We ran PBEsol on BaPdSiGe2 (I4mm) and found that its volume is 20.4 Å3/atom. We ran PBEsol on WAlO4 (Cmmm) and found that its volume is 9.9 Å3/atom. As measured, WAlO4 (C2/m) has a volume of 9.78 Å³/atom (diffraction). When InYAl (P6_3/mmc) is calculated with MACE-MPA-0 (machine-learned potential), the volume is 23.6 Å3/atom. We ran OFR2 on YAu2Ge2 (I4/mmm) and found that its volume is 19.4 Å3/atom. When AgScZr2 (Pmm2) is calculated with r2SCAN, the volume is 21.7 Å3/atom. When CsCl-type CoGa (at 6 GPa) is calculated with SG4, the volume is 11.2 Å3/atom. As measured, CoGa (Pm-3m) at ambient pressure has a volume of 11.92 Å³/atom (diffraction). We ran MACE-MPA-0 (machine-learned potential) on Ac4N2O3 (C2/m) and found that its volume is 22.0 Å3/atom. We ran PBEsol on SrSnO3 (Cmcm) (+0.8% uniaxial strain along [100]) and found that its volume is 13.2 Å3/atom. When unstrained SrSnO3 (Pnma) is measured, the volume is 13.13 Å³/atom (diffraction). When Pt3Ag2Cu (P-3m1) is calculated with PBEsol, the volume is 14.9 Å3/atom. When CsPSO2 (Immm) is calculated with r2SCAN, the volume is 25.3 Å3/atom. As measured, CsPSO2 (P21/c) has a volume of 23.69 Å³/atom (diffraction). When Ge3SnSeTe3 (P4/mmm) is calculated with OFR2, the volume is 26.3 Å3/atom. When MgAu2Al (Fm-3m) is calculated with EAM (force field), the volume is 18.3 Å3/atom. We ran PET-OMat-S (machine-learned potential) on A15 Ta3Sn (-2.4% biaxial strain in the (001) plane) and found that its volume is 18.4 Å3/atom. Experimentally, unstrained Ta3Sn (Pm-3n) has a volume of 18.36 Å³/atom (diffraction). When Heusler MnCo2Ge (at 5 GPa) is calculated with HSE06, the volume is 11.4 Å3/atom. We ran SevenNet-0 (machine-learned potential) on Ta2O5 (C2/m) (-1% biaxial strain in the (100) plane) (remark: doubtful: it relaxed to a cell whose proportions differ from the given one's by over 8%) and found that its volume is 18.6 Å3/atom. When unstrained Ta2O5 (Pmmm) is measured, the volume is 12.73 Å³/atom (diffraction). We ran MACE-MPA-0 (machine-learned potential) on ScAlSi2O7 (C2) and found that its volume is 10.8 Å3/atom.